DFT results

* A15 Ti3Ir (space group Pm-3n), platinum dopant on an iridium site, on 1 of 8 sublattice sites: optB88-vdW (remark: doubtful: it includes the strain energy of another functional's geometry) substitution energy E_sub -0.4 eV
* β-germanium(IV) nitride (space group P63/m), neutral germanium vacancy, cell size N_atoms = 28: GGA-PBE M_tot per cell 4 μ_B, maximum local spin moment 0.863 μ_B
* lanthanum niobate (001) surface (space group I41/a), 8.6 Å slab: GGA-PBEsol ionization energy 6.9 eV
* ZnO (space group F-43m): LDA average volume per atom 11 A^3/atom [measured: ZnO (P63mc): volume 11.80 Å³/atom (diffraction)]
* Sr2HfRuO6 (strontium hafnium ruthenium oxide) (space group I4/m), fluorine dopant on an oxygen site (6-fold site), F doping level: 16.7%: LDA cell parameter a 5.586 Å, unit-cell parameter c 8.088 Å, avg. dopant–NN distance (2 neighbors) 2.114 Å, relative change in volume per atom 2.357 %
* Pb3ZrHf2O9 (lead zirconium hafnium oxide) (space group Amm2): r²SCAN average volume per atom 14 A^3/atom
* lithium phosphide (space group P6/mmm): GGA-PBEsol ε∞ (isotropic average) 5.317, orientationally averaged refractive index in the long-wavelength limit 2.306
* Be3CdS3Se (space group R3m): r²SCAN formation energy -0.9 eV per atom
* C15 ZrV2 (space group Fd-3m), Hf substituting for Zr, 1 in 8: r²SCAN cell parameter a 7.331 Å, avg. dopant–NN distance (16 neighbors) 3.049 Å, relative change in volume per atom -0.185 %
* rhombohedral bismuth: r²SCAN N(E) within ~0.2 eV of EF 0.071 states/eV per atom
* LiBiI4 (lithium bismuth iodide) (space group Imma), (110) facet, 12.5 Å slab: GGA-PBE ⟨dNN⟩ 2.924 Å, slab thickness between the outermost nuclei 10.57 Å, separation of the closest pair of atoms 2.810 Å
* ordered W0.5Mo0.5SSe (space group Cm): PBE+D3(BJ) formation energy -0.8 eV per atom
* TiMoN (titanium molybdenum nitride) (space group I-4m2): GGA-PBE N(E) within ~0.2 eV of EF 0.566 states/eV per atom
* Pb3SeTe2 (10-10) surface (space group P-3m1), 7.9 Å slab: HSE06@PBE electron affinity 4.0 eV
* InI (space group Cmcm), sheet, 3 layers: HSE06@PBE electron affinity 3.0 eV
* Ti-W compound TiW2 (space group Fmmm), (100) facet, 9.5 Å slab: r2SCAN+rVV10 computed bandgap 0.0 eV